First-principles data

We ran SOGGA on LuPd [P2₁/m, monoclinic] and found that its calculated energy band gap is 0.00 eV.

We ran MS-B86bl on Fe₂PdAl₃ [P3̄m1, trigonal] and found that its density of electronic states g(E) within roughly 0.4 eV on either side of the Fermi level is 0.425 states/eV per atom and its mixing energy relative to FeAl and PdAl in the Pm3̄m structure is -41.69 meV atom⁻¹.

We ran TASK on CaMgSe2 [P4/mmm] and found that its hole effective mass (harmonic mean over directions) is 0.463 m_e.

When Ti₂Se [P6₃/mmc, hexagonal] is calculated with CHGNet 0.3.0 (machine-learned potential), the lowest zone-center optical phonon frequency (negative if imaginary) is 55.84 cm^-1.

We ran r2SCAN+rVV10 on α-vanadia [Pmmn, orthorhombic] (+3% biaxial strain in the (100) plane, other dimensions held) and found that its ΔE vs. the undeformed cell is 11.95 meV atom⁻¹ and its avg. in-plane stress (+ = tension) is 4.760 GPa.

When RbTlTe [R3m, rhombohedral] is calculated with GGA-PBEsol, the ε(0) is 9.9.

We ran PBEsol+DMFT on MnOs2Al3 [Cmmm] and found that its largest persistent d-electron local moment in the paramagnet is 2.992 Bohr magnetons and its maximum short-time (τ = 0) d-shell moment is 3.228 Bohr magnetons.

When RuPtRhAl₃ [Amm2, orthorhombic] is calculated with GGA-PBEsol (remark: without LO-TO splitting), the highest phonon wavenumber at q = 0 (without LO–TO splitting) is 372 cm^-1.

We ran PET-OMat-S (machine-learned potential) on Ca₃La₃AlGa₂Si₃ [C2, monoclinic] and found that its v_t (polycrystal) is 2.718 km s⁻¹ and its θ_D from the mean sound velocity is 301.9 K.

We ran r2SCAN meta-GGA on MgV2S6 [C2/m] (-1.5% biaxial strain in the (001) plane) (remark: without LO-TO splitting) and found that its highest phonon wavenumber at q = 0 (without LO–TO splitting) is 550 cm^-1.

We ran r2SCAN meta-GGA on Pd₃Cu₂Ge [Cmmm, orthorhombic] and found that its formation enthalpy is -0.28 eV per atom.

When Sn₄S₆TeSe [Cm, monoclinic] is calculated with DFT-LDA, the mean atomic volume is 23.8 Å^3/atom.

We ran SCAN on Li₂GeSiS₄ [Fmm2, orthorhombic] and found that its mean atomic volume is 20.2 Å^3/atom.

We ran PBEsol+D3(BJ) on RbMg4P2As [P4/mmm] and found that its calculated smallest direct gap is 1.324 eV.

We ran r2SCAN meta-GGA on Ca2In4Si3Ge [Cm] and found that its density of electronic states g(E) within roughly 0.4 eV on either side of the Fermi level is 0.126 states/eV per atom, its highest Γ-point phonon frequency of the simulation cell is 305.8 cm^-1 and its mixing energy relative to CaIn₂Ge₂ and CaIn₂Si₂ in the P3̄m1 structure is 0.327 meV atom⁻¹.

When RbKNaTiOF5 [Imm2] is calculated with HSE06 hybrid DFT, the mean atomic volume is 15.2 Å^3/atom.

When fluorite-type platinum dialuminide (-3.6% uniaxial strain along [001]) is calculated with GGA-PBEsol (remark: without LO-TO splitting), the highest phonon wavenumber at q = 0 (without LO–TO splitting) is 334 cm^-1.

We ran GGA-PBEsol on V₂O [P3̄m1, trigonal] (remark: without LO-TO splitting) and found that its highest phonon wavenumber at q = 0 (without LO–TO splitting) is 501 cm^-1.

We ran optB86b-vdW on ScSn₂ [Cmcm, orthorhombic] and found that its calculated energy band gap is 0.00 eV.

We ran GGA-PBEsol on Ni3ZnSi2 [P6/mmm] and found that its formation enthalpy is -0.47 eV per atom.

We ran SevenNet-l3i5+D3(BJ) (machine-learned potential) on Zn₂SnS₄ [I4̄, tetragonal] and found that its elastic constant C44 is 32.27 GPa, its VRH Poisson's ratio is 0.288, its longitudinal sound speed in the polycrystalline material is 4.285 km s⁻¹, its v_t (polycrystal) is 2.340 km s⁻¹ and its θ_D from the mean sound velocity is 277.9 K.

When Ti₆AlSiC₄ [P6̄m2, hexagonal] is calculated with DFT-LDA, the density of electronic states g(E) within roughly 0.4 eV on either side of the Fermi level is 0.312 states/eV per atom.

When Cd₄SSeTe₂ [R3m, rhombohedral] (+1% biaxial strain in the (0001) plane, other dimensions held) is calculated with GGA-PBEsol, the ΔE vs. the undeformed cell is 1.952 meV atom⁻¹ and the avg. in-plane stress (+ = tension) is 1.018 GPa.

When ε-cobalt monosilicide (-1.2% uniaxial strain along [110]) is calculated with GFN1-xTB (tight binding) (remark: without LO-TO splitting), the highest phonon wavenumber at q = 0 (without LO–TO splitting) is 420 cm^-1. When unstrained CoSi (P213) is measured, the highest zone-centre phonon is 420 cm⁻¹ (single crystal, infrared reflectivity).